{"compound": "AlIn₄P₃Sb₂", "space_group": "Imm2, no. 44", "method": "PET-MAD-S 1.6 (machine-learned potential)", "E_form [eV atom⁻¹]": -0.31}
{"compound": "Ti₃Ca₄O₁₀", "space_group": "I4/mmm, no. 139", "expt.": "Ti3Ca4O10 (Pbca): formation enthalpy -5664.7 kJ/mol (298 K)", "method": "DFT-r2SCAN", "E_form [eV atom⁻¹]": -3.41}
{"compound": "ZnCdMg₂S₄", "space_group": "Cm, no. 8", "method": "rSCAN", "remark": "doubtful: it includes the strain energy of another functional's geometry", "E_form [eV atom⁻¹]": -1.28}
{"compound": "Pt₃TiTa₄", "space_group": "Cmmm, no. 65", "method": "GAM", "E_form [eV atom⁻¹]": -0.33}
{"compound": "luzonite (Cu₃AsS₄)", "expt.": "Cu3AsS4 (Pmn21): formation enthalpy -172.2 kJ/mol (powder, 298 K, EMF)", "method": "DFT (LDA)", "remark": "doubtful: it includes the strain energy of another functional's geometry", "E_form [eV atom⁻¹]": -0.31}
{"compound": "Mg2CdCl6", "space_group": "C2/m", "method": "PET-OMat-S+D3(BJ) (machine-learned potential)", "E_form [eV atom⁻¹]": -1.88}
{"compound": "MnLaMg₂Ba", "space_group": "P4/mmm, no. 123", "method": "DFT-PBEsol", "E_form [eV atom⁻¹]": 0.19}
{"compound": "CuNi₂Mo", "space_group": "P4/mmm, no. 123", "method": "PET-OMat-S (machine-learned potential)", "E_form [eV atom⁻¹]": -0.01}
{"compound": "MgZnGa", "space_group": "I4mm", "method": "DFT-r2SCAN", "E_form [eV atom⁻¹]": 0.00}
{"compound": "GaCa₂AgTe₄", "space_group": "I4̄2m, no. 121", "method": "SevenNet-0 (machine-learned potential)", "E_form [eV atom⁻¹]": -0.84}
{"compound": "Ru₃FeDy₂Si₄", "space_group": "C222, no. 21", "method": "MACE-MPA-0 (machine-learned potential)", "E_form [eV atom⁻¹]": -0.85}
{"compound": "Co₃W", "space_group": "Pm3̄n, no. 223", "method": "TPSS", "remark": "doubtful: it includes the strain energy of another functional's geometry", "E_form [eV atom⁻¹]": 0.09}
{"compound": "Sc2Te2ClBr", "space_group": "Cm", "method": "rVV10", "E_form [eV atom⁻¹]": -1.51}
{"compound": "ordered Nb₀.₅Ta₀.₅C", "space_group": "P3m1, no. 156", "method": "WC", "remark": "doubtful: it includes the strain energy of another functional's geometry", "E_form [eV atom⁻¹]": -0.04}
{"compound": "Fe₆C₃N₂", "space_group": "R3̄m, no. 166", "method": "DFT-r2SCAN", "remark": "doubtful: a missing or small moment may come from starting with too little spin, or none", "E_form [eV atom⁻¹]": 0.42}
{"compound": "Na₂Sb₂SeS₃", "space_group": "C2/m, no. 12", "method": "DFT (LDA)", "remark": "doubtful: it includes the strain energy of another functional's geometry", "E_form [eV atom⁻¹]": -0.76}
{"compound": "Nb₃HfSi₂C₆", "space_group": "P3m1, no. 156", "method": "DFT-PBEsol", "E_form [eV atom⁻¹]": 0.07}
{"compound": "Zr2TaTe6", "space_group": "C2/m", "method": "r2SCAN+rVV10", "E_form [eV atom⁻¹]": -0.82}
{"compound": "Pb₄Pd₃", "space_group": "R3̄m, no. 166", "method": "DFT-PBEsol", "E_form [eV atom⁻¹]": -0.20}
{"compound": "Ga₂Sb₂Te₅Se", "space_group": "P1, no. 1", "method": "DFT-HSE06", "E_form [eV atom⁻¹]": -0.25}
{"compound": "Zr₃PO", "space_group": "R3̄, no. 148", "method": "MS0", "E_form [eV atom⁻¹]": -1.56}
{"compound": "Al₂Cu₃RhTi₂", "space_group": "P3m1, no. 156", "method": "optPBE-vdW", "remark": "doubtful: it includes the strain energy of another functional's geometry", "E_form [eV atom⁻¹]": -0.38}
{"compound": "Ir₂Nb₃Hf₃", "space_group": "Pmm2, no. 25", "method": "DFT (LDA)", "remark": "doubtful: it includes the strain energy of another functional's geometry", "E_form [eV atom⁻¹]": -0.47}
{"compound": "Ti2W2Co2NiPt", "space_group": "Cmmm", "method": "DFT-PBEsol", "E_form [eV atom⁻¹]": -0.23}
{"compound": "Al₂Fe₉Si", "space_group": "P3̄m1, no. 164", "method": "PET-OMat-S (machine-learned potential)", "E_form [eV atom⁻¹]": -0.22}
{"compound": "ordered Ge₀.₉Si₀.₁", "space_group": "I4̄, no. 82", "method": "AM05", "E_form [eV atom⁻¹]": 0.01}
{"compound": "CrNb₂Ti₂N₅", "space_group": "R3m, no. 160", "method": "MACE-MPA-0 (machine-learned potential)", "E_form [eV atom⁻¹]": -1.18}
{"compound": "Ag7In", "space_group": "Pmmm", "method": "PET-OMAD-S (machine-learned potential)", "E_form [eV atom⁻¹]": -0.01}
{"compound": "Zn₄Au₄Ge", "space_group": "I4/mmm, no. 139", "method": "r2SCAN+SOC", "E_form [eV atom⁻¹]": -0.04}
{"compound": "NiAu4Cu3", "space_group": "Pmmm", "method": "DFT (LDA)", "remark": "doubtful: it includes the strain energy of another functional's geometry", "E_form [eV atom⁻¹]": 0.00}
{"compound": "Ge₄SeSTe₂", "space_group": "I4̄, no. 82", "method": "DFT-PBEsol", "E_form [eV atom⁻¹]": 0.09}
{"compound": "Zr₅Se₃S", "space_group": "Cm, no. 8", "method": "DFT-r2SCAN", "E_form [eV atom⁻¹]": -1.33}